Calculations on NiZnSn8 in C222 with DFT (PBE) yield a lattice constant a of 6.461 Å, a cell length b of 11.87 Å, a lattice constant c of 6.479 Å, a density of 7.174 g/cc, a mean nearest-neighbour distance of 2.758 Å and a closest atom–atom distance of 2.737 Å.
With SevenNet-l3i5 (machine-learned potential), we obtain for Cd_Mg (site 1 of 7) in BaMg14Ga in Amm2 (1 out of 28) a substitution energy E_sub of -0.20 eV.
Calculations on Pb4Si5Ge3 in P3m1 with PET-OMat-S (machine-learned potential) yield a formation energy of 0.34 eV/atom.
Calculations on the Ga5P3As2 (11-20) surface in R3m (thickness t = 4.0 Å) with r2SCAN+D4 yield an EA of 3.63 eV.
With DFT (PBEsol), we obtain for the rock-salt AlAs (001) surface in Fm-3m (thickness t = 13.1 Å) (remark: doubtful) an average DOS within approximately ±0.2 eV of the Fermi level of 0.400 states/eV per atom.
With DFT (PBEsol), we obtain for the BaCa2As2 (100) surface in Cmc2_1 (thickness t = 4.6 Å) a surface energy per unit area of 0.63 J m⁻².
Calculations on the (110) surface of zinc-blende ZnSe in F-43m (8.0 Å film) with BLYP+D3(BJ) yield an EA of 3.54 eV. Experiment gives it an electron affinity of 4.12 eV ((110) face, photoemission ionisation energy minus band gap).
With PET-MAD-S 1.6+D3(BJ) (machine-learned potential), we obtain for GaAlPSb in R3m an elastic modulus C44 of 31.67 GPa.